HSE06 run on trigonal Ti₅Al₃N₃ (P3m1) finished: calculated bandgap = 0.0 eV
an optimally tuned hybrid with spin-orbit coupling run on triclinic Mg₈Be₈Sn₁₆BiP₃₁ (P1) finished: calculated bandgap = 1.6 eV
r2SCAN run on orthorhombic SiC (Pnma) finished: calculated bandgap = 2.8 eV; vs experimental value: SiC (6H, P63mc): band gap = 3.0 eV (300 K)
HSE06+D3 run on rhombohedral Bi₂TeS₂ (R3̄m) finished: calculated bandgap = 1.8 eV
HSE06 run on BiMgTe (R-3m) finished: calculated bandgap = 0.0 eV
HSE06 run on K2SiP2 (Ibam) finished: calculated bandgap = 2.0 eV
HSE06 run on monoclinic NbMoTe₃I (C2/m) finished: calculated bandgap = 0.0 eV
HSE06 run on cubic Zr₃Pd₃Sb₄ (I4̄3d) finished: calculated bandgap = 0.8 eV
HSE06 run on Ga2AlIrO6 (P21/m) finished: calculated bandgap = 2.6 eV
r2SCAN run on triclinic KTlAl₂As₄S₁₀ (P1) finished: calculated bandgap = 2.0 eV
HSE06 run on K4(HNO3)3(NO3)4 (P1) finished: calculated bandgap = 4.5 eV
HSE06 run on monoclinic Mg₁₁As₄Se₅ (C2/m) finished: calculated bandgap = 2.2 eV
HSE06 run on IrP2O6 (C2/c) finished: calculated bandgap = 3.4 eV
HSE06 run on monoclinic SrAl₂O₄ finished: calculated bandgap = 6.0 eV; vs experimental value: optical gap = 6.5 eV (onset of fundamental absorption in VUV spectra)
r2SCAN+U run on GeV2MoO10 (P21) finished: calculated bandgap = 2.7 eV
G0W0 with spin-orbit coupling run on monoclinic Ag₂Hg₂SiSe₃S₂ (Cc) finished: calculated bandgap = 1.1 eV
r2SCAN run on monoclinic Co₅Pt₇ (Cm) finished: calculated bandgap = 0.0 eV
HSE06 run on Na3TaSe4 (I-43m) finished: calculated bandgap = 2.4 eV
GW (G0W0 from r2SCAN) run on cubic BP finished: calculated bandgap = 2.1 eV; vs experimental value: band gap = 2.1 eV (zincblende, 300 K)
HSE06 run on orthorhombic Ba₅Sc₆O₁₄ (Cmc2₁) finished: calculated bandgap = 5.1 eV
HSE06 run on tetragonal Rb₂MgI₂Cl₂ (I4/mmm) finished: calculated bandgap = 4.7 eV
DD-RSH-CAM with spin-orbit coupling run on rhombohedral BaSrO₂ (R3̄m) finished: calculated bandgap = 5.3 eV
r2SCAN+rVV10 run on hexagonal Cs₃Al₂H₃F₆ (P6₃/mmc) finished: calculated bandgap = 5.4 eV
DD-r2SCANH with spin-orbit coupling run on Hg2Zn2Sn3GeP8 (P-4) finished: calculated bandgap = 1.2 eV